NaBeAs in P63/mmc, -1% biaxial strain in the (10-10) plane by DFT-HSE06 -> theoretical E_gap 1.9 eV
orthorhombic Ru₃Ni₂GeSi₄ in Amm2, same cell size and shape as Co₃Ni₂GeSi₄ by DFT-PBEsol -> theoretical E_gap 0.0 eV
triclinic C₂₅H₂₀BrNO₃ in P1 by HISS+SOC -> theoretical E_gap 4.6 eV
MgZnMo2As4 in P-3m1 by MN12-SX -> theoretical E_gap 0.0 eV
tetragonal AgMg₅ in I4/mcm, same cell size and shape as AgCd₅ by DFT-HSE06 -> theoretical E_gap 0.0 eV
orthorhombic TiTaRe₃ in Fmm2 by DFT-r2SCAN -> theoretical E_gap 0.0 eV
Ag5PdAl9 in R3 by DFT-r2SCAN -> theoretical E_gap 0.0 eV
velikite (Cu₂HgSnS₄), at a pressure of 4 GPa by MS2 -> theoretical E_gap 0.0 eV [experimental value: Cu2HgSnS4 (I-42m) at ambient pressure: optical gap = 0.9 eV (at an unstated temperature)]
hexagonal YZnPb in P6₃/mmc, -2.25% biaxial strain in (112̄0), no Poisson relaxation by r²SCAN+rVV10+SOC -> theoretical E_gap 0.0 eV
D022 NbPd₃ by MS0 -> theoretical E_gap 0.0 eV
Cu2Al3 in I4/mmm by SCAN+rVV10 -> theoretical E_gap 0.0 eV
Au4In3Sn3 in P3m1 by DFT-HSE06 -> theoretical E_gap 0.0 eV
TiSiO4 in I41/a, +4.5% uniaxial strain along [110], other dimensions held by TASK -> theoretical E_gap 2.9 eV
monoclinic Ba₃Sr₃Pb₂SiGe₃ in C2 by GAM -> theoretical E_gap 0.0 eV
hexagonal indium(I) selenide (In₂Se) in P6₃/mmc by DFT-r2SCAN -> theoretical E_gap 0.0 eV
CsCN in R3m by DFT-r2SCAN -> theoretical E_gap 5.1 eV